Calculated properties

We ran PET-OMat-S (machine-learned potential) on the (11-20) CdHgS2 surface in No. 160 (6.3 Å film) and found that its γ_surf is 0.29 J m-2.
We ran DFT (PBE) on a neutral Hf interstitial in HfO2 in P-3m1 (27-atom cell, O-rich) (remark: doubtful: it includes the strain energy of another functional's geometry) and found that its E_form is 10.02 eV.
When stishovite (silicon(IV) oxide) in No. 136 is calculated with PBE+D3(BJ) (remark: doubtful: it includes the strain energy of another functional's geometry), the formation energy from the elements is -2.65 eV atom⁻¹. In the lab, SiO2 (P42/mnm) shows a formation enthalpy of -874.4 kJ/mol, or -3.0207 eV/atom (stishovite, 298 K).
When Fe2CoNi in P4/mmm is calculated with MACE-MPA-0 (machine-learned potential), the formation energy from the elements is 0.00 eV atom⁻¹.
When the (100) TiTaGe2Si2 surface in No. 5 (6.4 Å film) is calculated with DFT (PBEsol), the workfunction is 4.30 eV.
When an isolated sheet of rhombohedral chromic bromide (2 layers) is calculated with SCAN, the conduction band minimum below the vacuum level is 4.62 eV.
When the neutral H(i) defect in monoclinic caustic soda (24-atom cell) is calculated with DFT (r2SCAN), the calculated largest energy gap near the Fermi level is 2.125 eV and the calculated gap between the highest occupied and lowest unoccupied levels is 1.617 eV.
When Pb5S3Te2 in R-3m is calculated with DFT (LDA) (remark: doubtful: it includes the strain energy of another functional's geometry), the formation energy from the elements is -0.49 eV atom⁻¹.
We ran DFT (PBE) on the (100) Re2SiGe surface in No. 4 (4.9 Å film) and found that its workfunction is 4.74 eV.
We ran optB86b-vdW on the (001) surface of MoFe2B4 in Immm (6.3 Å film) (remark: doubtful: it includes the strain energy of another functional's geometry) and found that its γ_surf is 2.86 J m-2.
When W2MoS4Se2 in No. 8 is calculated with DFT (LDA) (remark: doubtful: it includes the strain energy of another functional's geometry), the formation energy from the elements is -0.92 eV atom⁻¹.
When diamond cubic elemental silicon is calculated with PET-OMAD-S (machine-learned potential), the volume per atom is 20.1 Å^3/atom. When it is measured, the volume is 20.02 Å³/atom (298 K, diffraction).